Calculated properties

Calculations on NbTaSi2 (Pmm2) (at 2.5 GPa) with r2SCAN yield a lattice parameter along the a axis of 4.625 Å, a cell parameter along the b axis of 7.480 Å, a cell length c of 7.118 Å, a crystallographic density D_x of 8.902 g/cm³, a mean nearest-neighbour (NN) spacing of 2.579 Å and a Nb-site bond length averaged over the 12 nearest neighbours of 2.825 Å.
Calculations on GaIn2BiSe6 (R3, No. 146) with SevenNet-0 (machine-learned potential) yield a lowest zone-center optical phonon frequency (negative if imaginary) of 26.16 cm-1.
With PBE, we obtain for V2WMoTe8 (P-6m2) a magnetic moment of 0.15 Bohr magnetons per atom.
With GFN1-xTB (tight binding), we obtain for MnP-type nickel monosilicide (Pnma, No. 62) (under biaxial strain of -0.5% in the (100) plane) (remark: doubtful: it relaxed to a cell whose proportions differ from the given one's by over 8%) a mean atomic volume of 13.8 A^3/atom. Measurements on unstrained NiSi (Pnma) find a volume of 12.10 Å³/atom (diffraction).
Calculations on InMnO3 (P63/mmc) (-1.6% biaxial strain in the (0001) plane) with TPSS (remark: not the ground state) yield a density of states within about 0.2 eV of the Fermi energy of 0.161 states/eV per atom, a spin polarization near the Fermi level of -7.03 % and a maximum local spin moment of 3.385 Bohr magnetons. Experiment gives InMnO3 (P63cm) an ordered moment of 3.25 μB (for Mn, at 1.5 K, by neutron diffraction, on a powder).
Calculations on Zr2SrBaO6 (Imm2, No. 44) (under biaxial strain of -1% in the (010) plane) with HSE06@PBE yield a calculated direct gap E_g,dir of 5.611 eV.
Calculations on WP (P63/mmc) with PBEsol yield a mean atomic volume of 14.3 A^3/atom. Measurements on WP (Pnma) find a volume of 14.39 Å³/atom (diffraction).
With PBEsol, we obtain for NbW2Si6 (C2/m, No. 12) a mean atomic volume of 13.8 A^3/atom.
With GFN1-xTB (tight binding), we obtain for lonsdaleite-type tin a compression modulus of 58 GPa. Experiment gives Sn (I41/amd) a bulk modulus of 53 GPa.
Calculations on AgK5Se3 (P-62m, No. 189) with PET-OMat-S (machine-learned potential) yield a mean atomic volume of 37.8 A^3/atom.
With PBEsol, we obtain for PbMg4P2Sb2 (P4/mmm, No. 123) an E_form of -0.19 eV per atom.
Calculations on MoW2Si6 (C222, No. 21) (under biaxial strain of +3% in the (001) plane) with PBEsol (remark: without LO-TO splitting) yield an ω_max(Γ) of 423 cm-1.